First-principles data

Q: What does r²SCAN+rVV10 give for Ta3Nb (P4/mmm)?
A: The formation energy per atom is 0.00 eV/atom.

Experimentally, AlAs (F-43m) has a formation enthalpy of -116.3 kJ/mol (zincblende, 300 K).
Task: estimate the r²SCAN+rVV10 result for zinc-blende AlAs (F-43m).
Answer: formation energy per atom -0.61 eV/atom

Task: estimate the r2SCAN meta-GGA result for CaLaGa3 (Cmcm).
Answer: formation energy per atom -0.71 eV/atom

Q: What does r2SCAN meta-GGA give for Rh3Pt (I4/mmm)?
A: The formation energy per atom is -0.02 eV/atom.

Q: What does r2SCAN meta-GGA give for Ca2LaAu3 (P21/m)?
A: The formation energy per atom is -0.86 eV/atom.

Q: What does r2SCAN meta-GGA give for Hf5N4 (I4/m)?
A: The formation energy per atom is -1.70 eV/atom.

Task: estimate the r²SCAN+rVV10 result for BaCuSF (P4/nmm).
Answer: formation energy per atom -2.31 eV/atom

Q: What does r2SCAN meta-GGA give for Ba2Zn3As2O2 (I4/mmm)?
A: The formation energy per atom is -1.47 eV/atom.

Task: estimate the r2SCAN meta-GGA result for ScFeGe (P-62m).
Answer: formation energy per atom -0.57 eV/atom

Q: What does r2SCAN meta-GGA give for Er6Al2Ge7 (C2/m)?
A: The formation energy per atom is -0.80 eV/atom.

Q: What does r2SCAN meta-GGA give for Ti3ZnB4 (Pmmm)?
A: The formation energy per atom is -0.89 eV/atom.

Task: estimate the r2SCAN meta-GGA result for V6Ga2N (I4/mmm).
Answer: formation energy per atom -0.54 eV/atom

Q: What does DFT (PBEsol) give for HfZrN2 (P4/mmm)?
A: The formation energy per atom is -1.90 eV/atom.

Q: What does r2SCAN meta-GGA give for Ba3In2O5Cl2 (I4/mmm)?
A: The formation energy per atom is -2.52 eV/atom.

Q: What does r²SCAN+rVV10 give for SrAl2S4 (Cccm)?
A: The formation energy per atom is -1.70 eV/atom.

Task: estimate the r2SCAN meta-GGA result for NaUN2 (R-3m).
Answer: formation energy per atom -1.27 eV/atom

In the lab, TiSi (Pnma) shows a formation enthalpy of -145 kJ/mol, or -0.752 eV/atom (direct reaction calorimetry).
Q: What does r2SCAN meta-GGA give for B27 TiSi?
A: The formation energy per atom is -0.80 eV/atom.

Task: estimate the r²SCAN+rVV10 result for BiCuOTe (P4/nmm).
Answer: formation energy per atom -0.64 eV/atom

As measured, CdSe (α, P63mc) has a formation enthalpy of -141.9 kJ/mol (298.15 K, from vapour pressure at 813-1013 K, Knudsen effusion).
Q: What does r²SCAN+rVV10 give for zinc-blende CdSe (F-43m)?
A: The formation energy per atom is -0.73 eV/atom.

Q: What does r2SCAN meta-GGA give for CoIn3 (P42/mnm)?
A: The formation energy per atom is -0.01 eV/atom.

Q: What does r2SCAN meta-GGA give for W7Mo (Im-3m)?
A: The formation energy per atom is 0.01 eV/atom.

Task: estimate the r2SCAN meta-GGA result for CdIn3 (P63/mmc).
Answer: formation energy per atom 0.04 eV/atom

Task: estimate the r2SCAN meta-GGA result for Nb5Sb4 (I4/m).
Answer: formation energy per atom -0.37 eV/atom

Q: What does r2SCAN meta-GGA give for Co7NiSi16 (Fm-3m)?
A: The formation energy per atom is -0.41 eV/atom.

Q: What does DFT (PBEsol) give for YSc3O6 (Ia-3)?
A: The formation energy per atom is -3.62 eV/atom.

Q: What does r2SCAN meta-GGA give for Si2C2H3Cl5 (P-1)?
A: The formation energy per atom is -0.85 eV/atom.

Q: What does r²SCAN+rVV10 give for HfTaSe4 (C2/m)?
A: The formation energy per atom is -1.20 eV/atom.

Q: What does r2SCAN meta-GGA give for Hf5O2 (C2/c)?
A: The formation energy per atom is -1.64 eV/atom.

Q: What does r2SCAN meta-GGA give for RbOs2O6 (Fd-3m)?
A: The formation energy per atom is -1.34 eV/atom.

Task: estimate the r2SCAN meta-GGA result for La10Si8O3 (P6/mmm).
Answer: formation energy per atom -1.49 eV/atom

Q: What does r2SCAN meta-GGA give for Bi2GeO5 (Cmc21)?
A: The formation energy per atom is -1.53 eV/atom.

Q: What does r²SCAN+rVV10 give for Bi4Se3S3 (R3m)?
A: The formation energy per atom is -0.44 eV/atom.